| Compound | Symmetry | experiment | Theory | Remark | Result |
|---|---|---|---|---|---|
| monazite CeO₄P | - | b = 7.016 Å (diffraction, on the paper's own axes) | rev-vdW-DF2 | - | cell length a 6.480 Å; b 7.037 Å; lattice constant c 8.223 Å; beta 126.36 deg |
| Er2CdS4 | Fd-3m | optical gap 1.8 eV (spinel, approximate, optical absorption) | SCAN | 4f levels left out | calculated minimum direct energy gap 1.52 eV |
| MnO₃Si clinopyroxene | - | - | SCAN | in its own antiferromagnetic order | magnetization M 0.0 Bohr magnetons per atom |
| AgZr₂ | I4/mmm | volume 21.08 Å³/atom (diffraction) | vdW-DF2 | - | atomic volume 23 A^3/atom |
| KAsSe2 | Cc | - | r2SCAN+rVV10 | - | cell length a 7.720 Å; b 10.449 Å; lattice constant c 12.673 Å; beta 108.74 deg |
| AlC₃Ta₄ MAX phase | - | bulk modulus 261 GPa (high-pressure X-ray diffraction) | vdW-DF-cx | - | bulk modulus B 250 GPa |
| cubic Cl₂Sr | - | bulk modulus 32.83 GPa (fluorite, 300 K, isothermal, from single-crystal constants, pulse ultrasonic elastic constants) | PET-OMat, Reuss's bound at 300 K, on a structure that the potential relaxed and DFT didn't | - | bulk modulus B 30 GPa |
| tetragonal KO₂ | I4/mmm | volume 18.16 Å³/atom (diffraction) | SCAN | - | atomic volume 16 A^3/atom |
| I₂O₆Pd | Pbca | - | r2SCAN+rVV10 | - | enthalpy of formation -0.4 eV per atom |
| olivine LiMnO₄P | - | refractive index 1.663 (at 589 nm, least principal value), size of the birefringence 0.014 (lithiophilite, at 589 nm, approximate maximum birefringence) | HSE06 | of the electrons alone, at long wavelengths | refr. index 1.67; linear birefringence 0.0144 |
| α-O₂Te | - | static permittivity 23.44 (single crystal) | r2SCAN | - | static ε_r 21 |
| Si₂Th₃ | P4/mbm | a = 7.84, c = 4.152 Å (x-ray diffraction) | B3LYP | - | cell length a 7.971 Å; lattice constant c 4.224 Å |
| cubic Laves phase Al₂La | - | a = 8.18 Å (C15 (Cu2Mg type), diffraction) | PBE | - | cell length a 8.149 Å |
| rhombohedral TiF3 | R-3c | - | PBE+D3 | - | site-resolved spin magnetic moment of Ti 0.72 Bohr magnetons |
| hexagonal Laves phase Fe₂Sc | P6₃/mmc | - | revPBE | - | site-resolved spin magnetic moment of Sc 0.46 Bohr magnetons; site-resolved spin magnetic moment of Fe 1.88 Bohr magnetons |
| Be₂O₄Si | R3̄ | band gap 8.5 eV (single crystal, 300 K, estimate from VUV reflection and luminescence excitation spectra) | optB88-vdW | - | calculated band-gap energy 5.9 eV |
| monoclinic Ga₂S₃ | Cc | highest zone-centre phonon 411 cm⁻¹ (powder, infrared spectroscopy) | r2SCAN-L | without LO-TO splitting | highest Γ-point phonon frequency 395 cm^-1 |
| BrCsI₂Pb | Pnma | - | r2SCAN, corrected for spin-orbit coupling | - | calculated minimum direct energy gap 1.10 eV |
| cubic ClNaO₃ | - | static permittivity 5.8 (ClNaO3 structure, single crystal, 298 K) | r2SCAN+D4 | - | static ε_r 5 |
| B2 BrTl | - | volume 31.52 Å³/atom (diffraction) | r2SCAN+rVV10 | - | atomic volume 31 A^3/atom |
| inverse spinel Fe₂NiO₄ | Imma | Fe2NiO4 (Fd-3m): bulk modulus 187.7 GPa (polycrystal, 298 K, adiabatic) | PBEsol | - | bulk modulus B 190 GPa |
| Mo₂S₃ | P2₁/m | volume 16.48 Å³/atom (diffraction) | PBE | - | atomic volume 17 A^3/atom |
| zircon-type O₄VY | - | - | BEEF-vdW | - | enthalpy of formation -3.1 eV per atom |
| cotunnite-type CaH2 | Pnma | volume 12.25 Å³/atom (150 K, diffraction) | SCAN | - | atomic volume 12 A^3/atom |